Calculated properties

According to DFT (r2SCAN), trigonal HfNb3Ti2N6 in P3m1 (cell parameters taken from HfNb3V2N6) has an electron-phonon resistivity at 300 K of 88.8 uOhm cm.

At the DFT (PBEsol) level, tetragonal Mo2RuNi in I4/mmm shows an electron-phonon resistivity at 300 K of 9.4 uOhm cm.

According to DFT (r2SCAN), rhombohedral Sr2Ca in R-3m has an electron-phonon resistivity at 300 K of 18.2 uOhm cm.

According to DFT (r2SCAN), trigonal Ba2SrGa2 in P-3m1 (remark: doubtful) has an electron-phonon resistivity at 300 K of 116.9 uOhm cm.

At the DFT (r2SCAN) level, tetragonal HfPdNi2Ge2 in P4mm shows an electron-phonon resistivity at 300 K of 73.0 uOhm cm.

At the DFT (PBEsol) level, tetragonal ZrTaNb in I4mm shows an electron-phonon resistivity at 300 K of 44.7 uOhm cm.

At the DFT (PBEsol) level, hexagonal Ta2W3N5 in P-6m2 shows an electron-phonon resistivity at 300 K of 37.8 uOhm cm.

According to DFT (r2SCAN), monoclinic Ta3W in P2/m has an electron-phonon resistivity at 300 K of 13.0 uOhm cm.

At the DFT (r2SCAN) level, rhombohedral VB3 in R-3m shows an electron-phonon resistivity at 300 K of 36.1 uOhm cm.

According to DFT (PBEsol), tetragonal CaPtNiGa2 in I-4m2 has an electron-phonon resistivity at 300 K of 18.6 uOhm cm.

According to DFT (PBEsol), tetragonal La3Sn in I4/mmm has an electron-phonon resistivity at 300 K of 72.4 uOhm cm.

According to DFT (PBEsol), tetragonal Y4Sn2N in I4/mmm (cell parameters taken from Y4Ge2N) has an electron-phonon resistivity at 300 K of 77.1 uOhm cm.

According to DFT (PBEsol), beta-elemental tin in I41/amd (uniaxial [100] strain of -3.6%) has an electron-phonon resistivity at 300 K of 9.9 uOhm cm. In the lab, unstrained Sn (β (white tin), tetragonal, I41/amd) shows a resistivity of 11.5 μΩ cm (293 K).

At the DFT (PBEsol) level, rhombohedral VPdS2 in R-3m shows an electron-phonon resistivity at 300 K of 17.8 uOhm cm.

According to DFT (PBEsol), cubic ScRhPtZn in F-43m has an electron-phonon resistivity at 300 K of 15.5 uOhm cm.

At the DFT (PBEsol) level, Mg3Cd in Pm-3m shows an electron-phonon resistivity at 300 K of 4.9 uOhm cm.

At the DFT (PBEsol) level, PtGe in P4/nmm shows an electron-phonon resistivity at 300 K of 11.2 uOhm cm.

According to DFT (PBEsol), tetragonal ZrVW2 in P4/mmm (cell parameters taken from NbVW2) has an electron-phonon resistivity at 300 K of 15.3 uOhm cm.

According to DFT (r2SCAN), hexagonal Y3CuAl3Sn2 in P-62m has an electron-phonon resistivity at 300 K of 30.2 uOhm cm.

At the DFT (PBEsol) level, orthorhombic ordered TiGe0.5Si0.5 in Pmma shows an electron-phonon resistivity at 300 K of 30.8 uOhm cm.

At the DFT (r2SCAN) level, MgZr2C in R-3m shows an electron-phonon resistivity at 300 K of 23.8 uOhm cm.

According to DFT (PBEsol), tetragonal AuAg2Zn in P4/mmm has an electron-phonon resistivity at 300 K of 5.5 uOhm cm.

At the DFT (r2SCAN) level, orthorhombic NbW2Mo3 in Amm2 shows an electron-phonon resistivity at 300 K of 5.0 uOhm cm.

According to DFT (r2SCAN), SrLaGe4 in I-4m2 has an electron-phonon resistivity at 300 K of 84.7 uOhm cm.

At the DFT (PBEsol) level, orthorhombic NbZrTa2N4 in Pmm2 shows an electron-phonon resistivity at 300 K of 23.5 uOhm cm.

At the DFT (r2SCAN) level, tetragonal Ca2PtAu in P4/mmm shows an electron-phonon resistivity at 300 K of 11.6 uOhm cm.

At the DFT (r2SCAN) level, NbIrIn in P-62m shows an electron-phonon resistivity at 300 K of 65.6 uOhm cm.

According to DFT (PBEsol), rock-salt hafnium(III) nitride in Fm-3m ((111) plane strained biaxially by +2%) has an electron-phonon resistivity at 300 K of 12.3 uOhm cm. When unstrained HfN (Fm-3m) is measured, the resistivity is 33 μΩ cm (295 K, handbook value).

At the DFT (PBEsol) level, hexagonal Ta4C2PS in P-6m2 shows an electron-phonon resistivity at 300 K of 33.5 uOhm cm.

At the DFT (PBEsol) level, tetragonal TaSi2 (tantalum disilicide) in P4/nmm (cell parameters taken from TaGe2) shows an electron-phonon resistivity at 300 K of 38.7 uOhm cm. In the lab, unstrained TaSi2 (P6222) shows a resistivity of 46 μΩ cm.

At the DFT (r2SCAN) level, V7Ru in Im-3m shows an electron-phonon resistivity at 300 K of 35.5 uOhm cm.

At the DFT (PBEsol) level, hexagonal HfV2B6 in P6/mmm shows an electron-phonon resistivity at 300 K of 9.8 uOhm cm.